According to SevenNet-0 (machine-learned potential), Ti2RuCu [No. 123] has a mean atomic volume of 15 A^3/atom.

At the LDA level, rock-salt ScSe [Fm-3m] (-1% biaxial strain in the (001) plane) shows a mean atomic volume of 19 A^3/atom. When unstrained ScSe (Fm-3m) is measured, the volume is 20.09 Å³/atom (diffraction).

At the rev-vdW-DF2 level, AlB2N3 [No. 8] (under uniaxial strain of -3% in the [100] direction) shows a mean atomic volume of 8 A^3/atom.

According to r2SCAN+D3(BJ), Sb4Te4I3Cl [Cm] has a mean atomic volume of 36 A^3/atom.